Calculations on Cu2BeSnTe4 (No. 82) with HSE06 hybrid DFT yield a calculated lowest direct bandgap of 1.10 eV, a density ρ of 5.85 g/cm^3 and a formation energy ΔE_cp relative to the most competing phases of -4 meV atom⁻¹.
Calculations on BiScTe3 (R3m) with HSE06 hybrid DFT yield a calculated lowest direct bandgap of 1.56 eV.
Calculations on HP-Bi2O3 (No. 159) with HSE06 hybrid DFT yield a calculated lowest direct bandgap of 2.58 eV. Experimentally, Bi2O3 (β, tetragonal, P-421c) has a band gap of 2.58 eV.
With HSE06 hybrid DFT, we obtain for ZnMnAl4S8 (No. 81) a calculated lowest direct bandgap of 3.97 eV.
With HSE06 hybrid DFT, we obtain for Th3PN3 (No. 148) a calculated lowest direct bandgap of 1.25 eV.
Calculations on cubic InAs (No. 216) with r2SCAN meta-GGA yield a calculated lowest direct bandgap of 0.08 eV. As measured, it has a band gap of 0.36 eV.
Calculations on CdGa4As4Se (No. 160) with HSE06 hybrid DFT yield a calculated lowest direct bandgap of 1.06 eV, a density ρ of 5.33 g/cm^3 and a formation energy ΔE_cp relative to the most competing phases of 26 meV atom⁻¹.
Calculations on Ba4InSbO8 (Cmmm) with HSE06 hybrid DFT yield a calculated lowest direct bandgap of 4.30 eV and a calculated band gap with SOC of 4.22 eV.
With HSE06 hybrid DFT, we obtain for IrSbSe4 (No. 12) a calculated lowest direct bandgap of 1.11 eV.
Calculations on Ba2Ca(BO3)2 (No. 12) with HSE06 hybrid DFT yield a calculated lowest direct bandgap of 5.90 eV and a calculated band gap with SOC of 5.90 eV.
Calculations on NaCuZrSe3 (No. 62) with HSE06 hybrid DFT yield a calculated lowest direct bandgap of 1.04 eV. Experimentally, it has a band gap of 1.0 eV (powder, diffuse reflectance).
With HSE06 hybrid DFT, we obtain for Al2Mo3O12 (No. 60) a calculated lowest direct bandgap of 5.48 eV, a calculated band gap with SOC of 5.42 eV, a density ρ of 3.39 g/cm^3 and a formation energy ΔE_cp relative to the most competing phases of -56 meV atom⁻¹.
Calculations on Pb2B2O5 (No. 14) with r²SCAN+rVV10 yield a calculated lowest direct bandgap of 3.55 eV.
With r²SCANh, we obtain for Sr3Sc4O9 (No. 146) a calculated lowest direct bandgap of 4.92 eV, a calculated band gap with SOC of 4.89 eV, a density ρ of 4.47 g/cm^3 and a formation energy ΔE_cp relative to the most competing phases of 42 meV atom⁻¹.
Calculations on CaMgSi (Pnma) with r2SCAN meta-GGA yield a calculated lowest direct bandgap of 0.18 eV. Experiment gives it a band gap of 0.26 eV (photoemission).
With HSE06 hybrid DFT, we obtain for LiSnI3 (No. 148) a calculated lowest direct bandgap of 3.09 eV, a calculated band gap with SOC of 2.83 eV, a density ρ of 4.52 g/cm^3 and a formation energy ΔE_cp relative to the most competing phases of 44 meV atom⁻¹.